{"formula": "wurtzite GaAs", "xc": "TPSSh", "volume per atom [Å³ per atom]": 23, "observed": "GaAs (F-43m): volume = 22.59 Å³/atom (diffraction)"}
{"formula": "ZrAuCl6", "sg": "P-1", "xc": "PBEsol+SOC", "density of states N(E) averaged over approximately EF ± 0.2 eV [states/eV per atom]": 0.567}
{"formula": "diamond (C)", "case": "-1.2% uniaxial strain along [111]", "xc": "PBEsol+D3(BJ)", "computed band gap [eV]": 4.1, "observed": "unstrained C (diamond, Fd-3m): band gap = 5.33 eV (indirect)"}
{"formula": "Pt3Al", "sg": "I4/mcm", "xc": "r²SCAN+SOC", "computed band gap [eV]": 0.0}
{"formula": "SiBr3", "sg": "R-3", "case": "at 2 GPa", "xc": "HSE06+D3", "computed band gap [eV]": 5.2}
{"formula": "Pb₂MgS₂Se", "sg": "I4/mmm", "xc": "HSE06+BSE", "median of the optical transition energies [eV]": 3.470}
{"formula": "BSi₂P", "sg": "I4̄2d", "case": "+1.2% uniaxial strain along [100]", "xc": "LDA", "computed min. direct gap [eV]": 0.177}
{"formula": "ordered CuGa₀.₅Al₁.₅", "sg": "P4̄m2", "xc": "r2SCAN", "ΔEf [eV atom⁻¹]": -0.2}
{"formula": "RbF2", "sg": "I4/mmm", "case": "+3% uniaxial strain along [100], other dimensions held", "xc": "r²SCAN+D4", "density of states N(E) averaged over approximately EF ± 0.2 eV [states/eV per atom]": 1.370, "Fermi-surface average of vF [10⁵ m/s]": 1.263, "strain energy [meV per atom]": 2.007, "uniaxial stress (tension positive) [GPa]": 1.140}
{"formula": "AlGaInSc", "sg": "Pmmm", "xc": "r2SCAN", "volume per atom [Å³ per atom]": 19}
{"formula": "Al₂Ni", "sg": "Fm3̄m", "xc": "r2SCAN", "room-temperature resistivity [μΩ-cm]": 5}
{"formula": "ordered Si₀.₅Sn₀.₅", "sg": "Imm2", "xc": "r2SCAN", "a [angstrom]": 4.249, "lattice parameter b [angstrom]": 7.355, "c-axis length [angstrom]": 7.322, "volumetric mass density [g/cm^3]": 4.261, "avg. NN distance rNN [angstrom]": 2.482, "minimum first-shell distance around Si [angstrom]": 2.371}
{"formula": "CoW", "sg": "P4/mmm", "xc": "LDA", "density of states N(E) averaged over approximately EF ± 0.2 eV [states/eV per atom]": 0.583, "Fermi-surface average of vF [10⁵ m/s]": 5.451}
{"formula": "AgBaP", "sg": "Cmcm", "xc": "HSE06", "computed band gap [eV]": 0.8}
{"formula": "Zn₂CaSrTe₂O₁₀", "sg": "C2", "xc": "PBEsol", "average high-frequency dielectric constant": 4.029, "long-wavelength index of refraction (isotropic average)": 2.007}
{"formula": "In₃NAs₂", "sg": "P3m1", "case": "+1.5% uniaxial strain along [0001]", "xc": "PBEsol", "volume per atom [Å³ per atom]": 24}